Simulation summary

Task: estimate the PBE+D3(BJ) result for α-HfNBr (pressure: 6 GPa).
Answer: lattice constant a 3.501 Å, cell length b 4.067 Å, c-axis lattice parameter 7.867 Å, mass per unit volume 8.077 g/cm^3, mean distance to the closest neighbouring atom 2.292 Å and minimum distance from Hf to its nearest neighbors 2.099 Å
When HfNBr (Pmmn) is measured, a = 3.561, b = 4.117, c = 8.644 Å (diffraction, on the paper's own axes).